Computed values

At the GFN1-xTB (tight binding) level, tetragonal ordered Sn<sub>0.25</sub>Si<sub>0.75</sub> (P-4m2) ((110) in-plane biaxial strain of +2%) shows a volume of 24 Å³ per atom.

At the PET-MAD-S 1.6 (machine-learned potential) level, MgTe3 (P-421m) shows a volume of 34 Å³ per atom.

In the lab, unstrained TiO2 (P21/c) shows a volume of 8.68 Å³/atom (diffraction). At the GGA-PBEsol level, baddeleyite-type TiO2 (P21/c) (-1.5% biaxial strain in the (010) plane) shows a volume of 9 Å³ per atom.

According to MACE-MPA-0 (machine-learned potential), hexagonal TiCo<sub>6</sub>SiGe<sub>5</sub> (P6mm) (ε_[0001] = +0.75%, uniaxial) has a volume of 13 Å³ per atom.

According to PET-OMat-S+D3(BJ) (machine-learned potential), trigonal SnZr<sub>2</sub>SrBa<sub>2</sub>O<sub>9</sub> (P3m1) (at 16 gigapascals) has a volume of 13 Å³ per atom.

At the GGA-PBE level, ZrCoBi (F-43m) shows a volume of 20 Å³ per atom.

Experiment gives Cu5Gd (P6/mmm) a volume of 14.93 Å³/atom (diffraction). According to GGA-PBEsol, hexagonal Cu<sub>5</sub>Gd has a volume of 14 Å³ per atom.

According to LDA, monoclinic GeSi<sub>2</sub> (C2/m) (ε_[100] = +1.5%, uniaxial) has a volume of 20 Å³ per atom.